Simulation summary

1. (0001) Ag3Cd surface (space group P63/mmc), thickness t = 7.2 Å: DFT-r2SCAN (remark: doubtful: it includes the strain energy of another functional's geometry) surface energy 0.76 J/m²
2. Ga6PAs5 (space group P3m1), neutral As vacancy defect (Vac_As) (site 1 of 5), 36-atom supercell: DFT-PBEsol (remark: doubtful) net spin moment of the cell 0.249 μB, largest spin moment on one atom 0.027 μB
3. HfSnO4 (space group Cmmm), F incorporated on the O sublattice (F_O) (next to 2 Hf and 1 Sn), 6.25% F doping, +3% biaxial strain in the (001) plane ({001} in the parent tetragonal cell): WC calculated widest gap near the Fermi level 1.643 eV, calculated gap between filled and empty levels 0.000 eV
4. PtRu2GaAl2 (space group Cmmm): PET-OMat-S (machine-learned potential) volume 13.9 Å³ per atom
5. (11-20) Cd2SeTe surface (space group R3m), thickness t = 6.8 Å: HSE06@PBE electron affinity 3.87 eV
6. NaSi2N3 (space group Cmc21): GW (G₀W₀@PBE) calculated band gap 6.09 eV
7. brucite-type H2ZnO2: MACE-MPA-0+D3(BJ) (machine-learned potential) bulk modulus 76 GPa
8. Zn2SiO4-II, neutral interstitial Li atom (Li_i), 28-atom supercell, referenced to the pure elements: MACE-MPA-0+D3(BJ) (machine-learned potential) formation energy -0.31 eV
9. Au2Cu3 (space group C2/m): EAM (force field) volume 13.5 Å³ per atom
10. (100) beta-Ga2O3 surface (space group C2/m), thickness t = 11.9 Å: DFT-PBE electron affinity 4.75 eV; vs measured: electron affinity = 4 eV (single crystal, (100) face, photoemission spectroscopy)
11. (010) Sc4AlN5 surface (space group Immm), thickness t = 4.4 Å: RPBE ionization energy 3.14 eV
12. (001) C54 TiGe2 surface, thickness t = 6.5 Å: optB88-vdW density of states within about 0.2 eV of the Fermi level 1.065 states/eV per atom
13. MoFePt2 (space group P4/mmm): DFT-PBE (remark: doubtful: it includes the strain energy of another functional's geometry) formation energy -0.27 eV per atom
14. Rb2CdICl3 (space group Immm): DFT-PBEsol volume 35.3 Å³ per atom
15. LiRhAl2 (space group I4/mmm), neutral Rh vacancy defect (Vac_Rh), referenced to the elemental phases, 32 atoms per supercell, biaxial ε∥ = +2% in (001): DFT-r2SCAN (remark: doubtful: it includes the strain energy of another functional's geometry) formation energy 3.36 eV
16. CaZrNb2O8 (space group C2): DFT-PBE calculated widest gap near the Fermi level 3.210 eV, calculated gap between filled and empty levels 3.210 eV
17. PbSn3O8 (space group Cmmm), neutral Sn vacancy (site 2 of 2), 24-atom cell: DFT-PBE mean outward shift of the defect site's first shell of neighbours 0.069 Å, largest shift of a host atom 0.102 Å
18. K4HgAsP (space group R3m): DFT-PBEsol hole mass (harmonic mean over directions) 2.013 m_e, highest zone-centre vibration of the computed cell 326.0 cm⁻¹, energy of mixing from K4HgAs2 and K4HgP2 in the R-3m structure 0.985 meV/atom
19. HfSiC2 (space group R3m), As incorporated on the C sublattice (As_C) (next to 1 Hf and 3 Si), 1 out of 14: DFT (LDA) lattice constant a 3.310 Å, lattice constant c 16.70 Å, mean distance from the doped site to its 4 nearest neighbours 2.502 Å, change in volume per atom 3.708 %
20. Sb4SeTe5 (space group C2/m), (010) surface, 6.3 Å film: MS2 (remark: doubtful: it includes the strain energy of another functional's geometry) surface energy 0.47 J/m²
21. Cd2SnO4 (space group Pbam), (010) surface, 14.9 Å film: MACE-MPA-0 (machine-learned potential) surface energy 0.83 J/m²
22. (100) GeZrO4 surface (space group Cmmm), thickness t = 13.2 Å: DFT-r2SCAN ionization energy 8.11 eV
23. Ir4Mn3Al (space group Im-3m), Si substituting for Mn, 1 in 12: DFT-r2SCAN density of states within about 0.4 eV of the Fermi level 0.453 states/eV per atom, spin polarisation near the Fermi level 95.23 %, net spin moment of the cell 45 μB, largest spin moment on one atom 3.729 μB
24. (0001) Fe3Ni2 surface (space group R-3m), thickness t = 8.1 Å: DFT-r2SCAN work function 3.66 eV